Calculated properties

Q: What does PBE give for In2Al2O3S3 in R3?
A: The computed band gap is 0.00 eV.

Task: estimate the PET-OMAD-S (machine-learned potential) result for SnSb (tin antimonide) in P4/mmm, #123 (+1.5% [110] uniaxial strain, lateral dimensions fixed).
Answer: lowest optical phonon at the zone centre (negative if imaginary) 31.25 cm⁻¹

Q: What does PBE give for YAlN2 in Pm?
A: The mean electron mass is 0.36 electron masses.

Q: What does PET-OMat-S (machine-learned potential) give for Al₄HfZrC₅ in R3m, #160?
A: The shear modulus (Hill average) is 129.6 GPa, the Young's modulus (Hill average) is 314.8 GPa, the elastic constant C11 is 364.9 GPa, the elastic constant C12 is 121.0 GPa, the elastic constant C13 is 80.15 GPa and the elastic constant C33 is 365.1 GPa.

Task: estimate the PET-OMat-S (machine-learned potential) result for Ga₂Al₄SbAs₅ in P3m1, #156.
Answer: lowest optical phonon at the zone centre (negative if imaginary) 36.43 cm⁻¹

Task: estimate the PBE result for Mn2OSe in I-4m2 (remark: not the ground state).
Answer: net moment 1.58 μB per atom

Q: What does PET-OMAD-S (machine-learned potential) give for MgZnO2 in Cmmm (remark: without LO-TO splitting)?
A: The top optical phonon is 584 cm⁻¹.

Q: What does HSE06@PBE give for anatase-type zirconia in I4₁/amd, #141 (+3% (001) biaxial strain, out-of-plane dimension fixed)?
A: The computed band gap is 5.60 eV.
Experimentally, unstrained ZrO2 (P21/c) has a band gap of 5.5 eV.

Q: What does r2SCAN give for 3R-molybdenum disulfide?
A: The computed band gap is 0.86 eV.

Q: What does PBEsol give for Pb2HfTiO6 in I4mm (+2% biaxial strain in the (100) plane)?
A: The volume is 13.4 Å³ per atom.

Task: estimate the PBEsol result for Ga₃Al₂P₃Bi₂ in R3m, #160.
Answer: volume 24.5 Å³ per atom

Task: estimate the GLLB-SC result for hexagonal zinc sulfide (under biaxial strain of +2% in the (0001) plane).
Answer: computed band gap 3.58 eV
As measured, unstrained ZnS (2H, P63mc) has a band gap of 3.91 eV (2 K, gap at Gamma).

Q: What does PW91 give for Pt2SeTe3 in Pm?
A: The density of states within about 0.2 eV of the Fermi level is 0.403 states/eV per atom.

Task: estimate the LDA result for Ti₃CoPd₂Ge₃ in Amm2, #38.
Answer: density of states within about 0.2 eV of the Fermi level 0.782 states/eV per atom

Task: estimate the HSE06 result for an isolated sheet of ordered Hf₀.₅Zr₀.₅Se₂ (uniaxial strain εxx = +1.5%, x ∥ shortest lattice vector).
Answer: computed band gap 1.07 eV

Q: What does PBEsol give for ordered Ti₀.₅Hf₀.₅Si in Pmmm, #47?
A: The volume is 15.5 Å³ per atom.

Task: estimate the PBEsol result for NiAg₂Cu₄ in I4mm, #107 (-4.5% (001) biaxial strain, out-of-plane dimension fixed).
Answer: computed band gap 0.00 eV

Q: What does PET-OMat-S (machine-learned potential) give for ordered In₀.₇₅Ga₀.₂₅Sb₀.₂₅As₀.₇₅ in Pm, #6 (under biaxial strain of -1.5% in the (001) plane)?
A: The energy relative to the unstrained cell is 3.872 meV/atom and the mean in-plane stress, positive in tension is -1.360 GPa.

Task: estimate the PBE result for ordered In₀.₅Ga₀.₅P₀.₂₅Sb₀.₇₅ in Amm2, #38 (under biaxial strain of +2.4% in the (001) plane).
Answer: volume 31.7 Å³ per atom

Task: estimate the RPBE+D3 result for trigonal selenium (remark: doubtful: it relaxed to a cell whose proportions differ from the given one's by over 8%).
Answer: volume 28.0 Å³ per atom
Experimentally, Se (P3221) has a volume of 26.10 Å³/atom (diffraction).

Task: estimate the r2SCAN result for FePt₂ in I4/mmm, #139 (at the lattice parameters of FeNi₂).
Answer: density of states within about 0.2 eV of the Fermi level 0.576 states/eV per atom, mean Fermi velocity 6.326 10⁵ m/s, spin polarisation near the Fermi level 4.46 % and largest spin moment on one atom 2.798 μB

Task: estimate the PBE result for an isolated sheet of GaTe (gallium telluride).
Answer: ionization potential 5.30 eV

Task: estimate the PET-OMAD-S (machine-learned potential) result for NbVSe₅ in Pmn2₁, #31 (remark: doubtful: it relaxed to a cell whose proportions differ from the given one's by over 8%).
Answer: shear modulus (Hill average) 8.93 GPa, Young's modulus (Hill average) 23.28 GPa, Poisson's ratio (Hill average) 0.303, longitudinal speed of sound in a polycrystal 2.505 km/s, transverse speed of sound in a polycrystal 1.331 km/s and elastic Debye temperature 150.7 K

Task: estimate the PBEsol result for GeSiO4 in P21 (-0.5% biaxial strain in the (001) plane).
Answer: lattice constant a 4.968 Å, lattice constant b 5.008 Å, lattice constant c 7.038 Å, density 3.124 g/cm³, mean distance to the nearest neighbour 1.665 Å and shortest distance from Ge to its first shell of neighbours 1.743 Å